Simulation summary

According to MACE-MPA-0 (machine-learned potential), wurtz-stannite Cu2S4SiZn (+0.75% strain applied along the [001] axis) has a cell volume per atom of 18.6 Å3/atom. In experiments on unstrained Cu2S4SiZn (Pmn21), the volume is 18.26 Å³/atom (296 K, diffraction).
According to rev-vdW-DF2, SiTiZr (P-62m) has a density of states within about 0.2 eV of the Fermi energy of 0.701 states/eV per atom.
According to r2SCAN meta-GGA, In5Ta4Zn (P4/mmm) has a formation energy per atom of 0.18 eV per atom.
At the G0W0+BSE level, CdO7Si2Zr (C2) shows a binding energy Eb of the lowest-energy direct exciton of 0.603 eV, a lowest optically allowed excitonic transition energy of 5.914 eV and a refractive index at 589 nm including excitonic effects of 1.841.
According to SevenNet-0 (machine-learned potential), K3SiTe3 (C2/m) has a compression modulus of 11 GPa.
According to DFT (PBEsol), As3LiO8 (C2/m) has a cell volume per atom of 12.0 Å3/atom.
According to rev-vdW-DF2, In2Ga4TeS3Se2 (Cm) (+4.5% shear strain between [010] and [001]) has an electron effective mass m* of 0.21 m₀.
At the r2SCAN meta-GGA level, ordered Ag2HfSe2.5S0.5 (Pm) (remark: doubtful) shows a mh* (harmonic average over directions) of 0.552 m₀.
At the r2SCAN meta-GGA level, Co4Ga5Rh (P4/mmm) (-0.5% strain applied along the [001] axis) shows a net magnetization of 0.18 μB/atom.
At the MACE-MPA-0 (machine-learned potential) level, Ir2O7Sb2 (Fd-3m) shows a formation energy per atom of -1.09 eV per atom.
At the DFT (PBEsol) level, ordered Cs0.5Rb0.5CuH2 (F-43m) shows a formation energy per atom of -0.11 eV per atom.
According to EAM (force field), Co6TaTi (Pmm2) has a cell volume per atom of 12.4 Å3/atom.
At the vdW-DF3-opt1 level, MgCd3SSe3 (P3m1) (-3% biaxial strain in the (0001) plane) shows an electron effective mass m* of 0.10 m₀.
At the SevenNet-l3i5 (machine-learned potential) level, IrNi5 (P-62m) (pressure: 8 GPa) shows a cell volume per atom of 11.2 Å3/atom.
At the PET-MAD-S 1.6 (machine-learned potential) level, ordered Ba0.5Ca0.5Mg2As2 (Cmme) shows a lowest optical phonon frequency at Γ (imaginary shown as negative) of -55.28 1/cm.
According to r2SCAN meta-GGA, KLaO6Sn2 (I-42m) (-1% isotropic strain within the (001) plane) has a cell volume per atom of 13.1 Å3/atom.